Simulation summary

Na2RbB6O10Br (Pnma) by DFT-r2SCAN -> volume per atom 12.9 Å3/atom; vs lab value: volume 12.87 Å³/atom (296 K, diffraction)
C8H10O3 (P-1) by r2SCAN+rVV10 -> volume per atom 8.6 Å3/atom; vs lab value: volume 9.62 Å³/atom (293 K, diffraction)
Al2AgLa (R-3m) by DFT-r2SCAN -> volume per atom 21.2 Å3/atom
ZnIrNiMg (F-43m) by DFT-r2SCAN -> volume per atom 13.3 Å3/atom
AgPt4Sr (F-43m) by DFT-r2SCAN -> volume per atom 18.5 Å3/atom
C6H9F6NdO9 (P-1) by r2SCAN+rVV10 -> volume per atom 10.2 Å3/atom; vs lab value: volume 11.08 Å³/atom (293 K, diffraction)
MgNi2Sn (P63/mmc) by DFT-r2SCAN -> volume per atom 15.3 Å3/atom; vs lab value: MgNi2Sn (Fm-3m): volume 14.17 Å³/atom (diffraction)
CoNb8 (I4/mmm) by DFT-r2SCAN -> volume per atom 17.2 Å3/atom
Zn3Rh2NiZr3 (P-62m) by DFT-r2SCAN -> volume per atom 16.3 Å3/atom
AgPtF6 (C2/m) by DFT-r2SCAN -> volume per atom 14.7 Å3/atom
InRh6Sc5 (Cmmm) by DFT-r2SCAN -> volume per atom 16.4 Å3/atom
ZnV4P6O24 (P-1) by r2SCAN+U -> volume per atom 11.5 Å3/atom